Computed values

CdHg3Te4 (R3m), at 2 GPa by PBEsol => theoretical E$_{gap}$ 0.00 eV
Ti3ZnAl2 (Cmmm) by PBEsol (remark: without LO-TO splitting) => top zone-centre optical mode 326 1/cm
Al$_2$Ga$_4$PAs$_5$ (Pmm2, #25) by AM05 => hole eff. mass (directional harmonic avg.) 0.177 m_e
Pb$_3$ZnS$_4$ (Amm2, #38) by LDA => cell volume per atom 22.3 Å3/atom
BeCd2Zn3Te6 (P3m1) by mTASK => m$_e$* 0.16 m_e
Be$_3$CdSe$_2$Te$_2$ (C2, #5) by PBEsol => crystal density 5.252 g/cm3, mean distance to the closest neighbouring atom 2.337 Å, length of lattice vector a 12.33 Å, lattice constant b 5.610 Å, c lattice constant 5.626 Å, conventional unit cell angle β 116.1 °
Mg$_2$AlGa$_3$O$_8$ (R$\bar{3}$m, #166) by N12-SX => cell volume per atom 10.1 Å3/atom
MgZn2S3 (Cmc21) by r2SCAN => ε$_s$ 7.7
TiNbRu$_2$ (P4/mmm, #123), +2.4% shear strain between [100] and [001] by r2SCAN => mean distance to the closest neighbouring atom 2.667 Å, shortest Ru nearest-neighbour distance 2.667 Å, distance from ruthenium to the furthest atom in its first coordination sphere 2.728 Å
TiRuPtAl (F-43m) by mTASK => D(E) averaged from about 0.2 eV below to about 0.2 eV above E$_F$ 0.781 states/eV per atom, mean Fermi velocity ⟨v$_F$⟩ 3.046 10⁵ m/s
InGa$_2$P$_3$ (I$\bar{4}$m2, #119) by r2SCAN (remark: without LO-TO splitting) => top zone-centre optical mode 365 1/cm
In5P3Sb2 (I-4m2) by PBEsol => ΔH$_f$ -0.11 eV/atom
WSi$_5$C$_6$ (C222, #21) by r2SCAN (remark: without LO-TO splitting) => top zone-centre optical mode 832 1/cm
CsRb$_3$Te$_2$ (P$\bar{4}$m2, #115) by HSE06 => length of lattice vector a 6.127 Å, c lattice constant 8.665 Å, crystal density 3.290 g/cm3, mean distance to the closest neighbouring atom 3.741 Å, mean interatomic distance between tellurium and its 8 nearest neighbouring atoms 3.752 Å
TiAgAl$_2$ (P$\bar{6}$m2, #187) by LDA => D(E) averaged from about 0.2 eV below to about 0.2 eV above E$_F$ 0.445 states/eV per atom, mean Fermi velocity ⟨v$_F$⟩ 4.006 10⁵ m/s, Voigt–Reuss–Hill shear modulus 66.29 GPa, Young's modulus (Voigt–Reuss–Hill average) 168.7 GPa, C$_{11}$ 194.8 GPa, C$_{12}$ 82.37 GPa
MgZnO$_2$ (Pmmn, #59) by r2SCAN => cell volume per atom 9.5 Å3/atom
ZrGeO4 (I41/amd), -1% biaxial strain in the (001) plane by r2SCAN => length of lattice vector a 6.645 Å, c lattice constant 6.319 Å, crystal density 5.424 g/cm3, mean distance to the closest neighbouring atom 1.800 Å, shortest Ge nearest-neighbour distance 1.739 Å, distance from germanium to the furthest atom in its first coordination sphere 1.739 Å [measured: unstrained ZrGeO4 (I41/amd): a = 6.694, c = 6.265 Å (powder, X-ray diffraction)]
WVRh$_6$ (P$\bar{6}$m2, #187) by PBEsol => C$_{33}$ 583.3 GPa, C$_{44}$ 133.9 GPa, ν$_{VRH}$ 0.280, speed of sound (longitudinal, polycrystalline) 6.279 km/s, transverse sound velocity v$_t$ of the polycrystalline aggregate 3.473 km/s, Debye temperature from elastic constants 483.2 K
KGeO6I (P312) by WC => ΔH$_f$ -1.01 eV/atom
Al$_6$P$_5$As (Pmm2, #25) by GFN1-xTB (tight binding) => Debye temperature from elastic constants 452.4 K
Ti$_4$Mn (I4/m, #87), on the lattice of Ti4Mo by HSE03 => theoretical E$_{gap}$ 0.00 eV
TiVSn$_2$O$_8$ (Immm, #71) by PBEsol+SOC => maximum local spin moment 0.958 Bohr magnetons, maximum magnitude of the site-projected orbital moment 0.034 Bohr magnetons
Cd$_2$Zn$_2$SSe$_3$ (R3m, #160) by Stillinger-Weber (force field) => Voigt–Reuss–Hill shear modulus 32.63 GPa, Young's modulus (Voigt–Reuss–Hill average) 83.77 GPa, C$_{11}$ 115.3 GPa, C$_{12}$ 45.25 GPa, C$_{13}$ 37.78 GPa, C$_{33}$ 109.3 GPa
PdAs$_2$ (C2/c, #15) by PBEsol+DMFT => largest long-lived d-shell local moment in the paramagnetic state 0.018 Bohr magnetons, largest instantaneous d-shell magnetic moment 0.759 Bohr magnetons